Computed values

PbGe2Te3 (space group P21/m) by PET-OMat-S (machine-learned potential) -> wavenumber of the lowest-lying optical phonon at the Brillouin zone centre (negative if imaginary) 25.65 1/cm
Zr2MoC2 (space group P-6m2) by BEEF-vdW -> average DOS within approximately ±0.2 eV of the Fermi level 0.392 states/eV per atom
Bi2Zn2TlK (space group P-3m1, No. 164) by optB88-vdW -> average DOS within approximately ±0.2 eV of the Fermi level 0.065 states/eV per atom
As4S5 (space group P2_1/m, No. 11) by HSE06+D3 -> unit cell dimension a 7.382 Å, unit-cell parameter b 8.251 Å, unit-cell edge length c 8.129 Å, theoretical density 3.144 g/cm3, average nearest-neighbor distance ⟨d_NN⟩ 2.239 Å, β (conventional cell) 101.1 deg [measured: a = 7.973, b = 8.096, c = 7.148 Å (single crystal, single-crystal X-ray diffraction, on the paper's own axes), density = 3.41 g/cm³ (uzonite, from X-ray cell)]
RbFeGaF6 (space group P312), +1.2% shear strain between [0001] and [1-100] by r²SCAN -> magnetic moment per atom 0.44 μB per atom
AlLiSe2 (space group I4/mcm, No. 140) by PBEsol+D3(BJ) -> calculated band gap 2.28 eV [measured: AlLiSe2 (Pna21): band gap = 3.6 eV (powder, optical band gap)]
Pt5Co2Fe (space group Cmmm, No. 65) by EAM (force field) (remark: without LO-TO splitting) -> highest optical phonon frequency at Γ 226 1/cm
MoP (space group P-6m2) by PBEsol+DMFT -> largest long-lived d-shell local moment in the paramagnetic state 0.000 μ_B, maximum equal-time d-shell moment 1.715 μ_B, mass enhancement factor 1.091
Ba6Re2N6O (space group R-3), +0.8% biaxial strain in the (0001) plane by HSE -> average DOS within approximately ±0.4 eV of the Fermi level 0.387 states/eV per atom, maximum site-projected spin moment 0.094 μ_B
UAl2 (space group Fd-3m) by r²SCAN -> magnetic moment per atom 0.98 μB per atom
AlB2-type VB2 (space group P6/mmm) by WC (remark: without LO-TO splitting) -> highest optical phonon frequency at Γ 933 1/cm
VCrGaC (space group P63mc) by r2SCAN+rVV10 -> E_f -0.32 eV per atom
Sn2In3Ni4Sb (space group P3m1, No. 156), biaxially strained by -1.2% in the (0001) plane by r²SCAN -> unit cell dimension a 4.059 Å, unit-cell edge length c 12.91 Å, theoretical density 8.455 g/cm3, average nearest-neighbor distance ⟨d_NN⟩ 2.552 Å, minimum distance from Sb to its nearest neighbors 2.629 Å, maximum first-shell bond length around antimony 2.660 Å
V4W (space group I4/m, No. 87) by r²SCAN -> average DOS within approximately ±0.2 eV of the Fermi level 1.330 states/eV per atom
CuLi8 (space group I4/mmm, No. 139) by PET-OMat-S (machine-learned potential) -> volume 17.5 Å3/atom
V3NbAl2N2 (space group P3m1) by r²SCAN -> average DOS within approximately ±0.2 eV of the Fermi level 0.554 states/eV per atom